Simulation summary

Crystal  Space group  Case  Theory  Remark  Result  experiment
ordered GaP0.5As0.5  P-4m2  -  DFT-LDA  -  volume 20.8 Å3/atom  -
Hg2SbCl  R3m  same cell size and shape as Hg2BiCl  DFT (PBEsol)  -  calculated E_gap 0.00 eV  -
ordered Sn0.875Ge0.125  P-43m  biaxially strained by +0.75% in the (110) plane  GFN1-xTB (tight binding)  -  volume 32.9 Å3/atom  -
Ga7Te10  R32  under 2 GPa  DFT-LDA  -  directionally averaged hole effective mass (harmonic mean) 1.448 mₑ  -
cubic indium nitride  -  uniaxial ε_[110] = +3%, ε⊥ = 0  PET-OMat-S (machine-learned potential)  without LO-TO splitting  highest-frequency Γ mode without LO–TO splitting 421 1/cm  InN (F-43m): highest zone-centre phonon = 457 cm⁻¹ (film, Raman scattering)
zinc silicon nitride  R3m  -  MACE-MPA-0 (machine-learned potential)  -  formation energy -0.54 eV/atom  -
ilmenite-type magnesium metastannate  -  -  rigid-ion Morse (force field)  -  Hill-averaged shear modulus GH 68.84 GPa; E_VRH 179.1 GPa; C11 286.4 GPa; C12 115.7 GPa; C13 84.22 GPa; C33 225.6 GPa  -
Ni3Au  R-3m  -  DFT-LDA  -  total magnetic moment per atom 0.43 μ_B/atom  Ni0.75Au0.25 (alloy, Fm-3m): saturation moment per atom = 0.32 μB (quenched solid solution, from saturation magnetisation extrapolated to 0 K)
ScGa2AlO6  R3  -  MACE-MPA-0 (machine-learned potential)  -  lowest Γ-point phonon frequency excluding acoustic modes (imaginary reported as negative) 175.0 1/cm  -
ordered SnZr0.5Ti0.5O3  Amm2  -  MACE-MPA-0 (machine-learned potential)  without LO-TO splitting  highest-frequency Γ mode without LO–TO splitting 644 1/cm  -
WZ indium phosphide  -  uniaxial [1-100] strain of -1.6%  DFT (PBEsol)  -  cell parameter a 4.107 Å; lattice parameter c 6.827 Å; density ρ 4.803 g/cc; average nearest-neighbor distance 2.531 Å; shortest P–neighbor distance in the first coordination shell 2.531 Å; largest P–ligand distance in the first coordination shell 2.549 Å  InP (P63mc): a = 4.142, c = 6.801 Å (nanostructure, X-ray diffraction); unstrained InP (zincblende, F-43m): density = 4.78 g/cm³
GeIn2S2Te2  -  sheet  DFT-LDA  -  density of states within about 0.2 eV of the Fermi energy 0.218 states/eV per atom  -